Task: estimate the r²SCAN+D3 result for PtAs2 [Pa-3].
Answer: calculated least direct gap 1.21 eV

Task: estimate the MS2 result for rutile MnF2 [P42/mnm].
Answer: calculated least direct gap 2.46 eV
In experiments on it, the band gap is 9.0 eV (rutile).

Q: What does LC-ωPBE give for rubidium hexaiodotellurate [Fm-3m] (on the r2SCAN+rVV10 structure)?
A: The calculated least direct gap is 5.82 eV.

Task: estimate the MS2 result for samarium chromite [Pnma] (remark: 4f levels left out).
Answer: calculated least direct gap 2.73 eV

Q: What does r²SCAN0 give for samarium scandate [Pnma] (on the r2SCAN structure) (remark: 4f levels left out)?
A: The calculated least direct gap is 7.39 eV.
Experimentally, SmScO3 (Pnma) has a band gap of 5.55 eV (film, ellipsometry).

Task: estimate the HSE06 result for RbTbSe2 [R-3m] (remark: 4f levels left out).
Answer: calculated least direct gap 3.57 eV

Q: What does r²SCAN0 give for BaV2O6·H2O [P212121] (on the r2SCAN structure)?
A: The calculated least direct gap is 5.81 eV.

Q: What does HLE17 give for bismuth silicon oxide [I23] (on the r2SCAN structure)?
A: The calculated least direct gap is 3.53 eV.